Task: estimate the PBEsol result for FeO (Fm-3m) ((001) biaxial strain, ε = -1%).
Answer: mean Fermi speed 3.128 10⁵ m/s, spin polarization P close to the Fermi level -86.51 %, largest on-site spin moment 3.599 μ_B, strain energy 2.076 meV atom⁻¹ and average of the two in-plane principal stresses (tension taken as positive) -3.324 GPa
When FeO (Fm-3m) is measured, the ordered moment is 4.03 μB (for Fe, for the composition Fe₀.₉₉O, at 8 K, by neutron diffraction, on a powder).

Task: estimate the PBE result for ZrN (P63/mmc) (in the NbN lattice) (remark: doubtful).
Answer: mean Fermi speed 5.152 10⁵ m/s

Task: estimate the PBE result for Ru3Ir (Pmm2) ((001) biaxial strain, ε = +4.5%) (remark: doubtful).
Answer: mean Fermi speed 4.834 10⁵ m/s

Q: What does PBEsol give for Mg2PdZn (P4/mmm) (uniaxial strain ∥ [110]: -3%) (remark: doubtful)?
A: The mean Fermi speed is 8.668 10⁵ m/s and the strain energy is 5.188 meV atom⁻¹.

Q: What does r2SCAN give for In3Bi (Fm-3m) (remark: doubtful)?
A: The mean Fermi speed is 9.930 10⁵ m/s.

Q: What does LDA give for CrB-type CaSi (remark: doubtful)?
A: The mean Fermi speed is 3.389 10⁵ m/s.

Task: estimate the r2SCAN result for AuGaO2 (P3m1).
Answer: mean Fermi speed 1.340 10⁵ m/s

Task: estimate the SCAN result for Li2Pb (Fm-3m).
Answer: mean Fermi speed 6.970 10⁵ m/s

Task: estimate the r2SCAN result for α-Co (P63/mmc).
Answer: mean Fermi speed 3.856 10⁵ m/s, spin polarization P close to the Fermi level -70.10 % and largest on-site spin moment 1.820 μ_B
In the lab, it shows an ordered moment of 1.71 μB (powder, for Co).

Task: estimate the PBEsol result for AgSn (P3m1).
Answer: mean Fermi speed 10.98 10⁵ m/s

Q: What does PBEsol give for L12 Ni3Ge (Pm-3m) (in the Ni3Si lattice)?
A: The mean Fermi speed is 1.695 10⁵ m/s, the largest on-site spin moment is 0.000 μ_B, the directionally averaged bare plasma frequency is 1.879 eV and the orientationally averaged ρλ figure of merit is 24.29 10⁻¹⁶ Ω m².

Task: estimate the PBEsol result for Ag2InSn (P-6m2) (uniaxial strain ∥ [0001]: +0.75%) (remark: doubtful).
Answer: mean Fermi speed 9.423 10⁵ m/s

Task: estimate the PBE result for NiAs-type CrSb (at a pressure of 2.5 GPa) (remark: doubtful).
Answer: mean Fermi speed 4.342 10⁵ m/s

Task: estimate the PBE+D3(BJ) result for AgCu2Sn (Fm-3m) ((111) biaxial strain, ε = +4.5%) (remark: doubtful).
Answer: mean Fermi speed 10.37 10⁵ m/s

Q: What does r2SCAN give for L11 PtCu (R-3m) (+0.5% biaxial strain in the (0001) plane)?
A: The mean Fermi speed is 7.907 10⁵ m/s, the strain energy is 0.564 meV atom⁻¹ and the average of the two in-plane principal stresses (tension taken as positive) is 1.850 GPa.

Task: estimate the PBEsol result for Nb2CuAl (Pmmm) (remark: doubtful).
Answer: mean Fermi speed 3.555 10⁵ m/s

Q: What does PBEsol give for EuGe2 (P6/mmm)?
A: The mean Fermi speed is 3.486 10⁵ m/s and the largest on-site spin moment is 6.642 μ_B.

Task: estimate the PBE result for AgTl (P4/mmm) (remark: doubtful).
Answer: mean Fermi speed 11.70 10⁵ m/s

Q: What does LDA give for WMoN2 (P3m1) (-1.5% biaxial strain in the (10-10) plane) (remark: doubtful: the k-mesh, or the interpolation on it, may be too coarse)?
A: The mean Fermi speed is 3.612 10⁵ m/s.

Task: estimate the PBEsol result for L12 AgAu3 (Pm-3m).
Answer: mean Fermi speed 10.04 10⁵ m/s, Hill-averaged shear modulus GH 30.45 GPa, Young's modulus (Voigt–Reuss–Hill average) 85.93 GPa, elastic stiffness coefficient c11 184.8 GPa, elastic stiffness coefficient c12 149.4 GPa and elastic stiffness coefficient c44 43.77 GPa

Task: estimate the PBE result for Zr2PtCu (P4/mmm) (remark: doubtful).
Answer: mean Fermi speed 3.104 10⁵ m/s

Q: What does WC give for hexagonal MnTe?
A: The mean Fermi speed is 2.804 10⁵ m/s and the largest on-site spin moment is 4.067 μ_B.
Experiment gives it an ordered moment of 5 μB (NiAs type, for Mn).

Task: estimate the PBEsol result for rock-salt AgF ((110) biaxial strain, ε = -0.5%).
Answer: mean Fermi speed 2.143 10⁵ m/s, strain energy -0.080 meV atom⁻¹ and average of the two in-plane principal stresses (tension taken as positive) 0.087 GPa

Task: estimate the PBEsol result for TaN (P63/mmc) (remark: doubtful).
Answer: mean Fermi speed 4.862 10⁵ m/s